formula; symmetry; functional; volume [Å³/atom]; lab value
ScPt7; Fm-3m; r2SCAN meta-GGA; 16; -
Nb1 O4 V1; P21/c; r2SCAN+U; 11; -
C1 Si1; P63/mmc; r2SCAN meta-GGA; 11; C1 Si1 (R3m): volume 10.35 Å³/atom (diffraction)
B6 C7 Ni8 Sc5; I4/mmm; r2SCAN meta-GGA; 10; -
C1 W2; Pnnm; r2SCAN meta-GGA; 12; -
In2Ti4N3; P-3m1; r2SCAN meta-GGA; 13; -
H1 Mg3 Rh4 Tl2; I4/mmm; GGA-PBEsol; 15; -
Mo2 S2 Se4 Si1; P21/c; r2SCAN meta-GGA; 25; -
pyrite-type PdAs2; -; r2SCAN+rVV10; 18; volume 17.81 Å³/atom (diffraction)
NH4C4H4(CH2O2N); P-1; r2SCAN+rVV10; 8; -
As3 Cd1 Ga3 Te1; P63mc; r2SCAN meta-GGA; 26; -
Na3PtAg2Sn3; P-62m; r2SCAN meta-GGA; 23; -